[GGA-PBE] AlAsNi2 (#26), (010) surface plane, slab thickness = 16.7 Å: WF = 4.69 eV
[HSE06@PBE] zinc-blende BP (F-43m), (110) surface, 16.1 Å film: calculated smallest direct gap = 2.361 eV [experiment: BP (F-43m): smallest direct gap = 4.25 eV (film, photo- and electroreflectance)]
[DFT-LDA] fcc cobalt metal, substitutional Ru, doped with 12.5% ruthenium: DOS near EF (about ±0.4 eV) = 1.527 states/eV per atom, spin polarisation near the Fermi level = -11.95 %, total magnetization of the cell = 8.875 Bohr magnetons, highest spin magnetic moment among all atomic sites = 1.629 Bohr magnetons
[PET-OMAD-S (machine-learned potential)] MoN2Ru (#194): lowest ω_opt(Γ) (< 0 if imaginary) = 80.71 cm⁻¹
[PBE0@PBE] ordered Sn0.75Ge0.25O2 (#65), neutral vacancy on the O sublattice (site 2 of 3), supercell size: 24 atoms: calculated maximum bandgap in the neighbourhood of the Fermi energy = 2.814 eV, calculated electronic gap between occupied and empty levels = 2.814 eV
[r²SCAN] MoN4NbZr2 (#25), neutral vacancy on the Mo sublattice, 32-atom supercell, referenced to the pure elements: defect formation enthalpy ΔHf = 0.31 eV
[GGA-PBEsol] ordered InP0.6As0.4 (#160), (11-20) surface plane, slab thickness = 4.2 Å: electron affinity = 3.64 eV
[PBE+D3(BJ)] SnPtS4 (P2/m): length of lattice vector a = 5.283 Å, lattice parameter b = 3.630 Å, c-axis length = 6.252 Å
[optB88-vdW] Al4CuRu (#123), neutral Cu on the Al site, supercell size: 24 atoms: DOS near EF (about ±0.4 eV) = 0.380 states/eV per atom
[PBE+D3(BJ)] HfS4V (#10), 2D sheet, 4-layer slab: DOS near EF (about ±0.2 eV) = 0.450 states/eV per atom, spin polarisation near the Fermi level = 87.78 %, highest spin magnetic moment among all atomic sites = 1.041 Bohr magnetons
[rigid-ion Morse (force field)] AlMgO4Sc (#160), (11-20) surface plane, slab thickness = 6.5 Å: surface energy γ = 1.62 J/m²
[vdW-DF2] ordered Mg0.5Cd0.25Zn0.25S (#160), neutral vacancy on the S sublattice (next to 3 Mg and 1 Zn), 32-atom supercell, referenced to the pure elements (remark: doubtful: it includes the strain energy of another functional's geometry): defect formation enthalpy ΔHf = 3.98 eV
[DFT-LDA] GeO2 (germanium(IV) oxide) (#194): atomic volume = 19.9 Å3/atom [experiment: GeO2 (P42/mnm): volume = 9.20 Å³/atom (diffraction)]
[GGA-PBEsol] ordered Ta0.75Nb0.25NO (#8), neutral vacancy on the N sublattice (next to 2 Ta), 36-atom supercell, referenced to the pure elements: defect formation enthalpy ΔHf = 3.54 eV
[DFT-LDA] Ga2InP3 (#44), (010) surface plane, slab thickness = 11.8 Å: ionization potential = 5.39 eV
[GGA-PBE] GaAl3PSb3 (Amm2): incompressibility = 54 GPa
[HSE] Pb2SSe (R-3m): calculated maximum bandgap in the neighbourhood of the Fermi energy = 0.849 eV, calculated electronic gap between occupied and empty levels = 0.849 eV [experiment: PbS0.5Se0.5 (alloy, Fm-3m): band gap = 0.33 eV (300 K)]
[HSE06@PBE] ordered In0.5Ga0.25Al0.25As (#8): calculated E_gap = 0.94 eV
[GGA-PBEsol] CHf5N4 (#166), neutral interstitial O, supercell size: 30 atoms: DOS near EF (about ±0.4 eV) = 0.225 states/eV per atom
[TPSS] Mo4IrPt3 (Pmm2) (remark: doubtful: the average over energy may be far from the value at the Fermi level itself, and can even change the other way): DOS near EF (about ±0.4 eV) = 0.592 states/eV per atom
[AM05] AuCu2Mn3Sn2 (#6): magnetization M = 1.17 Bohr magnetons per atom
[GGA-PBE] ordered Zn0.25Cd0.25Hg0.5S (#111) (remark: doubtful): enthalpy of formation = -0.45 eV atom⁻¹
[MACE-MPA-0 (machine-learned potential)] MgTiO3 (magnesium titanium trioxide) (#12): incompressibility = 149 GPa [experiment: MgTiO3 (R-3): bulk modulus = 161 GPa (single crystal, high-pressure single-crystal X-ray diffraction)]
[PET-OMat-S (machine-learned potential)] Zn7Hg2S3Te6 (Cm): incompressibility = 45 GPa
[GGA-PBEsol] CuZn (#166), (11-20) surface plane, slab thickness = 3.9 Å: WF = 4.10 eV
[r²SCAN] elemental silicon-III, (001) surface plane, H-terminated 13.3 Å slab: ionization potential = 4.38 eV
[GGA-PBEsol] IrCuAl2, (110) film, about 8 Å thick, with Pt for the outermost Al: DOS near EF (about ±0.2 eV) = 0.646 states/eV per atom
[GGA-PBE] γ-lithium iron dioxide (remark: not the ground state): atomic volume = 8.5 Å3/atom
[r²SCAN] ordered Ge0.5SiSn0.5C (#156), (11-20) surface plane, slab thickness = 7.0 Å: DOS near EF (about ±0.2 eV) = 0.414 states/eV per atom
[GGA-PBEsol] Cd2SSe (P3m1), neutral S vacancy (site 1 of 2), 32-atom cell (remark: doubtful): calculated maximum bandgap in the neighbourhood of the Fermi energy = 1.086 eV
[vdW-DF-cx] W4Se5Te3 (P3m1), I substituting for Te (site 2 of 3), 1 in 9 (remark: doubtful): total magnetization of the cell = 0.012 Bohr magnetons, highest spin magnetic moment among all atomic sites = 0.002 Bohr magnetons
[GGA-PBEsol] GeHfO8Si2 (#21): enthalpy of formation = -2.60 eV atom⁻¹